DFT results

1. monoclinic copper germanium sulphide, -3% biaxial strain in the (100) plane, other dimensions held: MS1 calculated energy gap 0.8 eV; vs measured: unstrained Cu2GeS3 (Cc): band gap = 1.59 eV (exciton photoluminescence)
2. Pt$_4$Ni$_3$Sn intermetallic [I4/mmm, No. 139], spins ferromagnetic: DFT (LDA) net magnetic moment μ 0.2 μ_B/atom